Simulation summary

LaNbS4 (lanthanum niobium sulfide) (I41/a) was studied in SevenNet-0 (machine-learned potential), where its energy of formation equals -1.37 eV/atom.
As measured, unstrained NbTe4 (P4/mcc) has a volume of 27.67 Å³/atom (diffraction). NbTe4 (P4/mcc) (-1.5% biaxial strain in the (100) plane) was studied in MACE-MPA-0 (machine-learned potential), where its volume equals 28.8 Å³/atom.
Within HSE06, the Pt-Co-Ni compound Pt4CoNi (P4/nmm) (applied [110]–[001] shear of +1.5%) is found to have a theoretical band gap of 0.00 eV.
C8H16N2O8S2 (P-1) (-0.5% uniaxial strain along [001]) was studied in r2SCAN+D3(BJ), where its energy relative to the unstrained cell equals -0.030 meV/atom and its uniaxial stress, positive in tension equals -0.122 GPa.
V2WN3 (vanadium tungsten nitride) (P3) (-1% biaxial strain parallel to (0001)) was studied in LAK, where its density of states within about 0.4 eV of the Fermi level equals 0.558 states/eV per atom.
Within r2SCAN, GdOH (R-3m) is found to have a volume of 13.3 Å³/atom.
the Nb-W-Mo compound NbW5Mo (Fmm2) (-1% biaxial strain parallel to (010)) was studied in HSE06, where its theoretical band gap equals 0.00 eV.
Within r2SCAN, LuFe2CoC (P4/mmm) (on the lattice of ScFe2CoC) (remark: doubtful: a control may not isolate what it is meant to, or may not be quite as described) is found to have a net moment of 0.93 μB/atom.
Within HSE06, Sn3Se2Te (P-3m1) (started as P3m1) is found to have a theoretical band gap of 0.00 eV.
Within LAK, KNiCl3 (potassium nickel chloride) (Pm-3m) (constrained to the KHgCl3 lattice) is found to have a largest spin moment on one atom of 1.746 μB.
Within mBEEF, Gd3In3Si (Imm2) is found to have a net moment of 3.31 μB/atom.
Within HSE06+D3(BJ), C18H14N2S4 (P21/c) (+0.5% biaxial strain parallel to (100)) is found to have a theoretical band gap of 3.01 eV.
PuTe (Pm-3m) was studied in BLYP, where its density of states within about 0.2 eV of the Fermi level equals 1.693 states/eV per atom, its mean Fermi velocity equals 1.210 10⁵ m/s, its spin polarisation near the Fermi level equals 94.39 %, its shear modulus (Hill average) equals 20.69 GPa, its Young's modulus (Hill average) equals 53.76 GPa and its elastic constant C11 equals 83.95 GPa.
Within r2SCAN, B2Al3N3P2 (R3m) is found to have a density of states within about 0.2 eV of the Fermi level of 0.092 states/eV per atom.
Within optB88-vdW, SnSb (tin antimonide) (Pmna) is found to have a density of states within about 0.4 eV of the Fermi level of 0.504 states/eV per atom.
the Rh-Co-Ni compound RhCo2Ni8 (C2/m) (-0.8% biaxial strain parallel to (010)) was studied in PBEsol, where its lattice constant a equals 12.55 Å, its lattice constant b equals 3.521 Å, its lattice constant c equals 5.489 Å, its density equals 9.788 g/cm³, its mean distance to the nearest neighbour equals 2.418 Å and its shortest distance from Ni to its first shell of neighbours equals 2.396 Å.